SnSiO4 (I41/a) was studied in SevenNet-0+D3(BJ) (machine-learned potential), where its volume equals 9.9 Å³ per atom.

Within SevenNet-0 (machine-learned potential), CoPt₃Si₄ (No. 11) is found to have a volume of 14.5 Å³ per atom.

Within LDA, alpha-tin(II) oxide is found to have a volume of 16.9 Å³ per atom. In experiments on it, the volume is 18.13 Å³/atom (296 K, diffraction).

C₃Nb₄Ta₂ (No. 12) was studied in r²SCAN, where its volume equals 14.0 Å³ per atom.

spinel NiRh₂S₄ was studied in PET-OMat-S (machine-learned potential), where its volume equals 16.4 Å³ per atom.

Within MACE-MPA-0 (machine-learned potential), KLi₄NbO₅ (No. 2) is found to have a volume of 11.5 Å³ per atom.

Within MACE-MPA-0 (machine-learned potential), Al₃As₂GaP₂ (No. 6) is found to have a volume of 22.2 Å³ per atom.

Within GFN1-xTB (tight binding), Al₂Ga₃InP₆ (No. 8) is found to have a volume of 22.5 Å³ per atom.

ordered MgS₀.₆Se₀.₄ (No. 160) was studied in PBE, where its volume equals 24.5 Å³ per atom.

Within PBE, AlN₆Sc₅ (No. 157) is found to have a volume of 13.0 Å³ per atom.

Within rVV10, ordered GaSe₀.₇₅S₀.₂₅ (No. 8) is found to have a volume of 24.8 Å³ per atom.

Within PBEsol, CdMgO₄Zn₂ (No. 1) is found to have a volume of 12.8 Å³ per atom.

AsBr₅Mg₄ (No. 189) was studied in SCAN, where its volume equals 28.6 Å³ per atom.

Within r²SCAN, Ag₃AuNa₄Se₂Te₂ (No. 42) is found to have a volume of 23.6 Å³ per atom.

Sc2InGa2N5 (Cm) was studied in PET-OMAD-S+D3(BJ) (machine-learned potential), where its volume equals 10.6 Å³ per atom.

Within PET-OMat-S (machine-learned potential), wurtzite boron monophosphide is found to have a volume of 11.8 Å³ per atom. In experiments on BP (F-43m), the volume is 11.77 Å³/atom (diffraction).